{"compound": "Zn2AlInP2S2", "space_group": "R3m", "system": "1 + 1 superlattice", "method": "BLYP", "E_form [eV per atom]": -0.72}
{"compound": "PbSe", "system": "2D slab, bilayer, 0° twist, Pb at the hollow site", "method": "HSE06", "remark": "doubtful", "E_vac − E_CBM [eV]": 5.73}
{"compound": "marcasite-type FeSe2", "observed": "volume = 16.51 Å³/atom (148 K, diffraction)", "method": "PBEsol", "volume [A^3/atom]": 15.9}
{"compound": "ordered In0.5Al0.5N", "space_group": "P3m1, #156", "observed": "In0.5Al0.5N (alloy, wurtzite, P63mc): optical gap = 2.56 eV (film, sputtered on sapphire, degenerate n-type 10^20-10^21 cm-3, Burstein-Moss shifted)", "method": "PBE0@PBE", "computed VBM–CBM gap [eV]": 2.79}